DFT results

Q: What does PBEsol+D3(BJ) give for cubic Ag$_3$PO$_4$ (+1.5% (001) biaxial strain) (remark: doubtful: the gap is so narrow that the bands may be crossed or inverted)?
A: The calculated lowest direct band-gap energy E$_{dir}$ is 0.201 eV.

Q: What does HSEsol give for La2AsN [P4/mmm] (+2.4% uniaxial strain along [110]) (remark: doubtful: the gap is so narrow that the bands may be crossed or inverted)?
A: The calculated lowest direct band-gap energy E$_{dir}$ is 0.090 eV.

Task: estimate the GW (G0W0 from HSE06) result for tetragonal KCdPS$_4$ [I$\bar{4}$].
Answer: calculated lowest direct band-gap energy E$_{dir}$ 5.200 eV

Q: What does WC give for tetragonal ordered HgSn$_{0.5}$Si$_{0.5}$P$_2$ [I$\bar{4}$]?
A: The calculated lowest direct band-gap energy E$_{dir}$ is 0.367 eV.

Task: estimate the SOGGA11 result for triclinic Mg$_2$MnN$_3$ [P$\bar{1}$] (-1% uniaxial strain parallel to [001]) (remark: doubtful: the gap is so narrow that the bands may be crossed or inverted).
Answer: calculated lowest direct band-gap energy E$_{dir}$ 0.166 eV

Task: estimate the LAK result for monoclinic BaScAgSe$_3$ [P2$_1$/m] (-1.6% (001) biaxial strain).
Answer: calculated lowest direct band-gap energy E$_{dir}$ 1.145 eV

Q: What does DFT-HSE06 give for tetragonal AgCuZnGeTe$_4$ [I$\bar{4}$] (+2% (001) biaxial strain) (remark: doubtful)?
A: The calculated lowest direct band-gap energy E$_{dir}$ is 0.308 eV.

In the lab, unstrained Ag3AsO4 (P-43n) shows a band gap of 1.6 eV (powder).
Q: What does optPBE-vdW give for rhombohedral Ag$_3$AsO$_4$ [R3c] (+1% uniaxial deformation along [11$\bar{2}$0], cell otherwise fixed)?
A: The calculated lowest direct band-gap energy E$_{dir}$ is 0.252 eV.

Task: estimate the GW (G0W0 from HSE06) result for monoclinic SeO$_2$ [P2$_1$].
Answer: calculated lowest direct band-gap energy E$_{dir}$ 5.585 eV

Task: estimate the DFT-HSE06 result for orthorhombic Tl$_2$Ni$_3$Se$_4$ [Fmmm] (+3.6% [010]/[100] shear strain).
Answer: calculated lowest direct band-gap energy E$_{dir}$ 1.077 eV, total energy per atom referenced to zero strain 0.922 meV atom⁻¹ and shearing stress (τ) 0.369 GPa

Q: What does DFT-PBEsol give for orthorhombic ordered Ga$_{0.5}$Al$_{0.5}$P$_{0.5}$As$_{0.5}$ [Pmm2] (-1% (001) biaxial strain)?
A: The calculated lowest direct band-gap energy E$_{dir}$ is 1.365 eV.

Task: estimate the DFT-HSE06 result for monoclinic Ag$_3$P$_{11}$ [Cm] (-4.5% (001) biaxial strain).
Answer: calculated lowest direct band-gap energy E$_{dir}$ 1.751 eV

Q: What does rSCAN give for tetragonal ordered K$_3$Zn$_{0.5}$Cd$_{0.5}$H$_5$ [I$\bar{4}$2m] (+1% (001) biaxial strain)?
A: The calculated lowest direct band-gap energy E$_{dir}$ is 4.052 eV.

Task: estimate the LAK result for a 2D sheet of ordered SnSe$_{0.5}$Te$_{0.5}$ (biaxially strained in plane by +2%) (remark: doubtful: it relaxed to a cell whose proportions differ from the given one's by over 8%).
Answer: calculated lowest direct band-gap energy E$_{dir}$ 1.732 eV

Measurements on C18H10Cl2O2S2 (P-1) find an optical gap of 2.08 eV (295 K, optical spectroscopy).
Q: What does r²SCAN0 give for triclinic C$_{18}$H$_{10}$Cl$_2$O$_2$S$_2$ [P$\bar{1}$]?
A: The calculated lowest direct band-gap energy E$_{dir}$ is 2.846 eV.

Task: estimate the SCAN result for monoclinic CaZnO$_2$ [P2$_1$/m] (external pressure of 2 GPa).
Answer: calculated lowest direct band-gap energy E$_{dir}$ 2.907 eV

Task: estimate the HSEsol result for triclinic SnSbF$_5$ [P1].
Answer: calculated lowest direct band-gap energy E$_{dir}$ 4.830 eV

Task: estimate the DFT-HSE06 result for a sheet of WS2 (-1% biaxial strain in its plane).
Answer: calculated lowest direct band-gap energy E$_{dir}$ 2.404 eV

Q: What does DD-RSH-CAM give for AgSnGaF6 [P3]?
A: The calculated lowest direct band-gap energy E$_{dir}$ is 7.244 eV.

Q: What does HSE06+D3(BJ) give for monoclinic C$_4$H$_8$N$_2$OS [P2$_1$/c]?
A: The calculated lowest direct band-gap energy E$_{dir}$ is 4.200 eV.

Q: What does r²SCAN-L give for orthorhombic HgMg$_2$SeTe$_2$ [C222]?
A: The calculated lowest direct band-gap energy E$_{dir}$ is 0.711 eV.

Q: What does GW (G0W0 from r²SCAN) give for CsRbO2 [C2/c]?
A: The calculated lowest direct band-gap energy E$_{dir}$ is 3.705 eV.

Task: estimate the rev-vdW-DF2 result for monoclinic Hf$_2$PtS$_2$Se$_4$ [Cm] (+2% uniaxial deformation along [001], cell otherwise fixed).
Answer: calculated lowest direct band-gap energy E$_{dir}$ 0.870 eV

Task: estimate the SCAN0 result for rhombohedral ordered Hg$_{0.75}$Cd$_{0.25}$Se$_{0.5}$Te$_{0.5}$ [R3m].
Answer: calculated lowest direct band-gap energy E$_{dir}$ 0.496 eV

Task: estimate the B1WC result for rhombohedral RbCuF$_6$ [R$\bar{3}$] (same cell size and shape as CsCuF$_6$).
Answer: calculated lowest direct band-gap energy E$_{dir}$ 2.458 eV

Task: estimate the evGW0@r²SCAN result for monoclinic C$_6$H$_3$Cl$_2$NO$_2$ [P2$_1$/m] (external pressure of 4 GPa).
Answer: calculated lowest direct band-gap energy E$_{dir}$ 4.988 eV

Q: What does TASK give for tetragonal MgCdZnPbS$_4$ [I$\bar{4}$]?
A: The calculated lowest direct band-gap energy E$_{dir}$ is 3.568 eV.

Task: estimate the revPBE0 result for orthorhombic ScAgHfS$_4$ [Imma].
Answer: calculated lowest direct band-gap energy E$_{dir}$ 2.281 eV

Q: What does DFT-HSE06 give for orthorhombic KTlCdSnS$_4$ [I222]?
A: The calculated lowest direct band-gap energy E$_{dir}$ is 3.573 eV.

Q: What does DFT-HSE06 give for monoclinic ordered In$_{0.6}$Al$_{0.4}$As$_{0.4}$Sb$_{0.6}$ [Cm] (+2% (001) biaxial strain)?
A: The calculated lowest direct band-gap energy E$_{dir}$ is 0.718 eV, the total energy per atom referenced to zero strain is 7.427 meV atom⁻¹ and the average in-plane normal stress (+ tensile, − compressive) is 1.825 GPa.

Task: estimate the rev-vdW-DF2 result for monoclinic ZnAl$_2$SnN$_4$ [Pm].
Answer: calculated lowest direct band-gap energy E$_{dir}$ 1.003 eV

Task: estimate the r²SCAN+D3(BJ) result for monoclinic C$_4$H$_8$N$_2$O$_4$ [C2/m] (external pressure of 8 GPa).
Answer: calculated lowest direct band-gap energy E$_{dir}$ 3.450 eV